compound, space group, system, functional, result, observed
AuCu5, P-62m, -, PBEsol, bulk modulus 168 GPa, -
NTi, "I4/mmm, No. 139", -, r2SCAN, volume 9.5 Å³/atom, NTi (Fm-3m): volume 9.49 Å³/atom (diffraction)
SO2, Aea2, at 3 GPa, HSE06+D3, longest distance from S to its first shell of neighbours 1.423 Å; change in volume -19.59 %, -
SiSe2, P-3m1, +2.25% biaxial strain in the (0001) plane, r²SCAN+D3(BJ), volume 22.2 Å³/atom, unstrained SiSe2 (Ibam): volume 28.25 Å³/atom (diffraction)
AuCl3, P21/c, -1% biaxial strain in the (001) plane, r²SCAN+D3(BJ), "hole mass (harmonic mean over directions) 1.778 m_e; energy relative to the unstrained cell 0.441 meV/atom; mean in-plane stress, positive in tension -0.157 GPa", -
AuBiSr, "P-6m2, No. 187", -, r2SCAN, volume 30.7 Å³/atom, AuBiSr (P63/mmc): volume 28.80 Å³/atom (diffraction)
Co4Ga2MgV, "P4/mmm, No. 123", -, PBEsol, volume 11.7 Å³/atom, -
Br4CN2S3, "Pna2_1, No. 33", pressurized to 3 GPa, optB88-vdW, mean electron mass 3.08 m_e, -